With PBEsol, we obtain for ordered Ga0.8Al0.2P0.2As0.8 in R3m (-0.75% biaxial strain in the (0001) plane) a calculated minimum direct band gap of 0.756 eV.

With HSE06, we obtain for La6MnZnN2 in I4/mmm (+1.2% biaxial strain in the (110) plane) (remark: doubtful) a volume of 25.9 Å³/atom.

With PET-MAD-S 1.6 (machine-learned potential), we obtain for Ag5InF8 in C2/m a bulk modulus of 51 GPa.

Calculations on Rb3BAs2 in C2/c (at 4.5 GPa) with LDA yield a volume of 27.1 Å³/atom. Experiment gives Rb3BAs2 (C2/c) at ambient pressure a volume of 34.62 Å³/atom (diffraction).

With LDA, we obtain for NiPtGe in F-43m (on the lattice of PdPtGe) a magnetic moment per atom of 0.00 μ_B/atom.

Calculations on ScTlGeBr6 in P312 with PBEsol (remark: doubtful) yield a CBM effective mass of 2.62 m0.

With r²SCAN, we obtain for Si7C in Amm2 a volume of 17.4 Å³/atom.

Calculations on B2 ScZn with r²SCAN (remark: doubtful) yield a mean Fermi speed of 4.172 10⁵ m/s.

With SevenNet-0 (machine-learned potential), we obtain for ZnHf4InC2 in P-6m2 a C44 of 43.12 GPa, a ν (Hill average) of 0.328, a longitudinal sound velocity v_l (polycrystalline) of 4.089 km s⁻¹, a transverse sound velocity v_t of the polycrystalline aggregate of 2.068 km s⁻¹ and a θ_D^el of 267.1 K.

With TASK, we obtain for B5N4P in I-4 (+2.4% uniaxial strain along [001], other dimensions held) a calculated minimum direct band gap of 4.222 eV.

Calculations on LaGa2 in Fd-3m with PBEsol yield a ρ(300 K) of 66.1 micro-ohm cm.

Calculations on Hf3PbO8 in Immm with PBEsol (remark: doubtful: the cell and its end members may not have kept one structure) yield an energy relative to the composition-weighted average of PbO2 and HfO2 in their P42/mnm forms of 22.98 meV atom⁻¹.

With r²SCAN, we obtain for Rb2SnCd2Te4 in C2/m (on the lattice of Rb2SnZn2Te4) (remark: without LO-TO splitting) a top zone-centre optical mode of 169 cm^-1.

With PBEsol, we obtain for CsRb2Ir3S6 in Cm (+2% biaxial strain in the (001) plane) a volume of 21.6 Å³/atom.

Calculations on lead telluride (PbTe) in P63/mmc (-0.8% uniaxial strain along [11-20]) with LDA (remark: without LO-TO splitting) yield a top zone-centre optical mode of 112 cm^-1. In experiments on unstrained PbTe (Fm-3m), the highest zone-centre phonon is 31.7 cm⁻¹ (a transverse optical mode, at 300 K).

Calculations on Ba2RuRhGe2 in P-4m2 (-1% uniaxial strain along [100]) with PBEsol+DMFT yield a largest screened d-shell local moment in the paramagnetic phase of 0.058 μ_B, a largest equal-time local magnetic moment of any d shell of 1.430 μ_B and a m*/m_band of 1.043.

Calculations on ordered In0.8Ga0.2P0.8Sb0.2 in Imm2 (at 1.5 GPa) with evGW0@r2SCAN yield a calculated minimum direct band gap of 0.974 eV.

Calculations on CsHS3 in P21 with PBE0 yield a calculated energy gap of 3.62 eV.

With r2SCAN+D3(BJ), we obtain for HfSeTe in P-3m1 a lowest ω_opt(Γ) (< 0 if imaginary) of 20.05 cm^-1.

With HSE06, we obtain for Pb3SnO6 in R-3 a volume of 14.3 Å³/atom.

Calculations on ZrGa2Al3 in P-4m2 with PBEsol yield a lowest ω_opt(Γ) (< 0 if imaginary) of 88.30 cm^-1.

With HSE06, we obtain for B4PAs2Sb in R3m (remark: without LO-TO splitting) a top zone-centre optical mode of 801 cm^-1.

Calculations on hafnium ditelluride (HfTe2) in P63mc (at 4.5 GPa) with HSE06+D3(BJ) yield a calculated energy gap of 0.00 eV.

With HSE06, we obtain for eta-AuSn4 in Ccce (+1.6% uniaxial strain along [100]) a calculated energy gap of 0.00 eV.